Benchmark for Li4Pr3Ge4 (Immm)

Volume. Calculations give 20.69 Å³/atom with r2SCAN. In the lab it is 20.36 Å³/atom (200 K, diffraction).